Calculated properties

Crystal  Symmetry  Case  Functional  Volume [Å³/atom]  measured
SrTeF6  C2/m, #12  -  DFT-r2SCAN  22.6  -
RbYS2  P63/mmc  -  DFT-PBEsol  26.4  RbYS2 (R-3m): volume = 26.95 Å³/atom (302 K, diffraction)
ordered Mo1.5W1.5Pt  C2, #5  -  BEEF-vdW  16.0  -
BaSrMg2SeS3  Pmm2, #25  -  r2SCAN+D3(BJ)  24.8  -
scheelite-type SrMoO4  -  -  DFT (LDA)  13.7  volume = 14.59 Å³/atom (diffraction)
SnSi3  C2/m  -  DFT-PBEsol  23.2  -
CuV2O6  P-1  -0.5% uniaxial strain along [001]  DFT-PBEsol  12.6  -
CaZn2SeO6  R3, #146  -  MACE-MPA-0+D3(BJ) (machine-learned potential)  11.3  -
Rb2LiIrBr6  P-3m1  -1.2% biaxial strain in the (11-20) plane  DFT-HSE06  31.1  -
hafnium palladium silicide HfPdSi  P-6m2, #187  -  DFT-PBEsol  16.0  HfPdSi (Pnma): volume = 16.05 Å³/atom (diffraction)
lanthanum indium sulfide LaInS2  R3m, #160  -  DFT-r2SCAN  29.3  -
Ba-Mg-Au compound Ba2MgAu  Amm2, #38  -  r2SCAN+SOC  38.2  -
Rb2LuAgCl6  Fm-3m  -  CHGNet 0.3.0 (machine-learned potential)  30.0  -
Rb2CdFCl3  Immm, #71  -  DFT-HSE06  28.2  -
Ir-Sn compound IrSn  Cmcm, #63  -  DFT-r2SCAN  19.4  IrSn (P63/mmc): volume = 19.05 Å³/atom (diffraction)
LaTi2Ge4  I4/mmm  -  DFT-r2SCAN  18.7  -